Simulation summary

B2 PtSc
functional: PET-OMATPES (a learned potential that was trained on r²SCAN), at its own relaxed structure and not DFT's
enthalpy of formation: -1.31 eV per atom
experiment: formation enthalpy = -209.6 kJ/mol

W2BiEuO9 (space group Pnma, No. 62)
functional: PBE0
enthalpy of formation: -2.20 eV per atom

TaTl3S4 (space group I-43m, No. 217)
functional: OFR2
enthalpy of formation: -0.72 eV per atom

cubic caesium tin chloride (space group Pm-3m, No. 221)
functional: r²SCAN0
enthalpy of formation: -1.61 eV per atom

NiAs-type PtSn (space group P63/mmc)
functional: GGA-PBEsol
enthalpy of formation: -0.59 eV per atom
experiment: formation enthalpy = -117 kJ/mol (give or take 0.022, at 298 K, by direct calorimetry)

Ga2Y (space group P6/mmm, No. 191)
functional: BEEF-vdW, with its ensemble's spread
enthalpy of formation: -0.62 eV per atom
experiment: formation enthalpy = -204.3 kJ/mol, or -0.7058 eV/atom (powder, high-temperature direct synthesis calorimetry)

GaF3 (space group R-3c)
functional: vdW-DF-cx
enthalpy of formation: -2.65 eV per atom
experiment: formation enthalpy = -1163 kJ/mol (hexagonal)

Ba2V2Te2O11 (space group P21/m)
functional: r2SCAN meta-GGA
enthalpy of formation: -2.34 eV per atom

Rb5Li6B11O22 (space group C2)
functional: rev-vdW-DF2
enthalpy of formation: -2.45 eV per atom

caesium silver antimony chloride double perovskite (space group Fm-3m, No. 225)
functional: rev-vdW-DF2
enthalpy of formation: -1.46 eV per atom

L12 AuCu3
functional: RPBE
enthalpy of formation: -0.04 eV per atom
experiment: formation enthalpy = -29 kJ/mol (320 K)

spinel LiTi2O4 (space group Fd-3m)
functional: revPBE+D3
enthalpy of formation: -2.80 eV per atom

Ba5B3O9F (space group Pnma, No. 62)
functional: vdW-DF-cx
enthalpy of formation: -3.02 eV per atom

wurtzite magnesium telluride (space group P6_3mc, No. 186)
functional: GGA-PBEsol
enthalpy of formation: -0.82 eV per atom
experiment: formation enthalpy = -208 kJ/mol (wurtzite (B4), 298 K)

Cu3Au-type Pt3Sc
functional: HSEsol
enthalpy of formation: -1.20 eV per atom
experiment: formation enthalpy = -380 kJ/mol

sphalerite-type copper monofluoride
functional: revTPSS
enthalpy of formation: -0.55 eV per atom

zinc-blende ZnS
functional: SCAN
enthalpy of formation: -0.95 eV per atom
experiment: formation enthalpy = -203 kJ/mol (β)

layered perovskite strontium pyroniobate (space group Cmc2_1, No. 36)
functional: r2SCAN meta-GGA
enthalpy of formation: -3.20 eV per atom

Sn2Pd (space group I4_1/acd, No. 142)
functional: HSE06+D3
enthalpy of formation: -0.52 eV per atom
experiment: formation enthalpy = -150 kJ/mol (at 300 K, by direct drop calorimetry)

YTe3 (space group Cmcm)
functional: PBE+D3
enthalpy of formation: -0.97 eV per atom

Pb3Zr5 (space group P6_3/mcm, No. 193)
functional: r²SCAN0
enthalpy of formation: -0.49 eV per atom
experiment: formation enthalpy = -404.8 kJ/mol (high-temperature direct synthesis calorimetry)

alpha-vanadium hemicarbide
functional: LAK
enthalpy of formation: -0.47 eV per atom
experiment: V2C (phase not stated): formation enthalpy = -147.5 kJ/mol (298 K)

defect chalcopyrite zinc selenogallate
functional: rev-vdW-DF2
enthalpy of formation: -0.62 eV per atom

calcium boride (CaB6) (space group Pm-3m, No. 221)
functional: AM05
enthalpy of formation: -0.38 eV per atom
experiment: formation enthalpy = -28.6 kcal/mol (298 K)